1. Ti2CGa MAX phase: PBEsol density of states N(E) averaged over approximately EF ± 0.2 eV 0.337 states/eV per atom
2. SrRh2 [Fd-3m]: r²SCAN+SOC density of states N(E) averaged over approximately EF ± 0.2 eV 1.029 states/eV per atom
3. hexagonal MgB2, uniaxial strain ε = -1.5% along [11-20]: r2SCAN density of states N(E) averaged over approximately EF ± 0.2 eV 0.214 states/eV per atom, avg. Fermi velocity vF 8.873 10⁵ m/s, isotropically averaged Drude plasma energy 7.127 eV, mean ρ0 × λ over crystal directions 9.219 10⁻¹⁶ Ω m², total energy per atom referenced to zero strain 2.877 meV/atom, uniaxial stress σ (positive in tension) -6.635 GPa; vs observed: unstrained MgB2 (P6/mmm): plasma energy 6.3 eV (in the basal plane, 295 K, ellipsometry and reflectivity)
4. TaRhW2 [P4/mmm]: LDA density of states N(E) averaged over approximately EF ± 0.2 eV 1.004 states/eV per atom, avg. Fermi velocity vF 4.313 10⁵ m/s
5. RuMo3N4 [P-6m2], in the TaMo3N4 lattice: PBEsol density of states N(E) averaged over approximately EF ± 0.2 eV 0.527 states/eV per atom
6. LiPd2Sn [Fm-3m], in the ScPd2Sn lattice: LDA density of states N(E) averaged over approximately EF ± 0.2 eV 0.434 states/eV per atom, avg. Fermi velocity vF 8.119 10⁵ m/s
7. CsCl-type HfRu: r2SCAN density of states N(E) averaged over approximately EF ± 0.2 eV 0.185 states/eV per atom, avg. Fermi velocity vF 7.795 10⁵ m/s
8. MgCu2-type SrAl2 [Fd-3m]: MS2 density of states N(E) averaged over approximately EF ± 0.2 eV 0.471 states/eV per atom
9. CrB-type CaSi [Cmcm]: WC density of states N(E) averaged over approximately EF ± 0.2 eV 0.459 states/eV per atom, isotropically averaged Drude plasma energy 3.051 eV, mean ρ0 × λ over crystal directions 24.09 10⁻¹⁶ Ω m²
10. AgGaSn [R3m]: PBEsol density of states N(E) averaged over approximately EF ± 0.2 eV 0.390 states/eV per atom, avg. Fermi velocity vF 10.17 10⁵ m/s, C11 65.29 GPa, C12 60.81 GPa, C13 60.82 GPa, C33 116.9 GPa
11. TiAl3 [Cmmm], in the CuAl3 lattice: LDA density of states N(E) averaged over approximately EF ± 0.2 eV 0.524 states/eV per atom, avg. Fermi velocity vF 4.696 10⁵ m/s
12. hexagonal MoP, uniaxial strain ε = +0.8% along [0001]: PBEsol density of states N(E) averaged over approximately EF ± 0.2 eV 0.379 states/eV per atom, avg. Fermi velocity vF 6.368 10⁵ m/s, isotropically averaged Drude plasma energy 5.579 eV, Drude plasma frequency for light polarized in the basal plane 5.262 eV, c-axis Drude plasma frequency 6.165 eV, mean ρ0 × λ over crystal directions 11.01 10⁻¹⁶ Ω m²
13. Ti2AlN [P63/mmc], +1.2% biaxial strain in the (0001) plane: PBE density of states N(E) averaged over approximately EF ± 0.2 eV 0.468 states/eV per atom
14. Zr2RuC [P63/mmc]: PBEsol density of states N(E) averaged over approximately EF ± 0.2 eV 0.677 states/eV per atom, isotropic shear modulus μ (Hill approximation) 81.85 GPa, Hill-averaged Young's modulus 214.6 GPa, C11 306.6 GPa, C12 102.0 GPa, C13 135.6 GPa
15. rock-salt ScP [Fm-3m]: r2SCAN density of states N(E) averaged over approximately EF ± 0.2 eV 0.104 states/eV per atom, isotropically averaged Drude plasma energy 2.684 eV, mean ρ0 × λ over crystal directions 49.52 10⁻¹⁶ Ω m²
16. Zr2Ga [I4/mcm]: PBEsol density of states N(E) averaged over approximately EF ± 0.2 eV 0.924 states/eV per atom, isotropically averaged Drude plasma energy 4.005 eV, Drude plasma frequency for light polarized in the basal plane 3.548 eV, c-axis Drude plasma frequency 4.790 eV, mean ρ0 × λ over crystal directions 12.02 10⁻¹⁶ Ω m², in-plane ρλ product 14.55 10⁻¹⁶ Ω m²
17. HfZrCN [P3m1], in the HfNbCN lattice: PBEsol density of states N(E) averaged over approximately EF ± 0.2 eV 0.296 states/eV per atom, avg. Fermi velocity vF 5.377 10⁵ m/s, isotropically averaged Drude plasma energy 4.691 eV, Drude plasma frequency for light polarized in the basal plane 3.917 eV, c-axis Drude plasma frequency 5.944 eV, mean ρ0 × λ over crystal directions 13.15 10⁻¹⁶ Ω m²
18. IrCuAl2 [P4/mmm], in the NiCuAl2 lattice: PBE density of states N(E) averaged over approximately EF ± 0.2 eV 0.251 states/eV per atom, avg. Fermi velocity vF 7.516 10⁵ m/s
19. AuCuAl2 [P2/m]: LDA density of states N(E) averaged over approximately EF ± 0.2 eV 0.303 states/eV per atom, avg. Fermi velocity vF 9.053 10⁵ m/s
20. ZrTaC2 [R-3m]: LDA density of states N(E) averaged over approximately EF ± 0.2 eV 0.280 states/eV per atom, avg. Fermi velocity vF 7.316 10⁵ m/s
21. alpha′-Ag3In [Pm-3m]: WC density of states N(E) averaged over approximately EF ± 0.2 eV 0.291 states/eV per atom, avg. Fermi velocity vF 12.45 10⁵ m/s
22. WSi3C4 [P3m1]: SCAN density of states N(E) averaged over approximately EF ± 0.2 eV 0.232 states/eV per atom
23. TaRuCo2 [P4/mmm]: r2SCAN density of states N(E) averaged over approximately EF ± 0.2 eV 0.898 states/eV per atom, avg. Fermi velocity vF 3.437 10⁵ m/s
24. TiSiC2 [R3m], in the GeSiC2 lattice: PBEsol density of states N(E) averaged over approximately EF ± 0.2 eV 0.296 states/eV per atom, avg. Fermi velocity vF 2.150 10⁵ m/s